Computed values

formula & space group & system & functional & result & observed \\
\hline
Nb4 Si1 Te4 & #139 & - & r²SCAN+rVV10 & volume 32.0 Å³/atom & - \\
Eu2 Sb2 Zn1 & #59 & - & DFT-r2SCAN & density 6.80 g/cm³; energy above competing phases 7 meV/atom; cohesive energy 3.19 eV/atom; states at Fermi level 0.26 per eV per atom & - \\
Br3 Eu3 Sb1 & #221 & - & DFT-r2SCAN & bulk modulus 28 GPa & - \\
Ca1 Ge2 & #141 & - & DFT-r2SCAN & density 4.48 g/cm³; cohesive energy 3.71 eV/atom; states at Fermi level 0.35 per eV per atom & - \\
CsLiCl2 & P3221 & - & r²SCAN+rVV10 & density 2.79 g/cm³; energy above competing phases 17 meV/atom; cohesive energy 3.47 eV/atom & - \\
Na2 Si5 Sr3 & #63 & - & DFT-PBE & volume 26.5 Å³/atom & - \\
YFe4O6 & R-3m & - & r²SCAN+U & theoretical least direct gap 1.21 eV & - \\
In1 Os1 Sn1 Y6 & #71 & - & DFT-r2SCAN & formation energy -0.49 eV/atom & - \\
H2 O2 Zn1 & #19 & - & r²SCAN+rVV10 & volume 10.3 Å³/atom & volume = 10.66 Å³/atom (120 K, diffraction) \\
Cr1 F6 K2 Mg1 & #65 & - & r²SCAN+U & largest atomic moment 3.11 μB; magnetisation 0.00 T; lead of parallel spins over the best other order -2 meV per magnetic atom & - \\
TaFeB & P-62m & no spin & DFT-r2SCAN & theoretical band gap 0.00 eV & - \\
Mn3 Nb1 O6 & #1 & - & DFT-r2SCAN & volume 11.2 Å³/atom & - \\
YbO & P63/mmc & no spin & DFT-r2SCAN & theoretical band gap 0.00 eV & YbO (Fm-3m): band gap = 0.25 eV (film, optical absorption) \\
Li1 Mn1 P1 & #129 & - & r²SCAN+rVV10 & volume 15.9 Å³/atom & - \\
S4 V1 & #66 & - & DFT-r2SCAN & theoretical band gap 1.45 eV & S4 V1 (C2/c): band gap = 1.0 eV (approximate) \\
Be2AlCl2F5 & C2/m & - & DFT-r2SCAN & volume 15.4 Å³/atom & - \\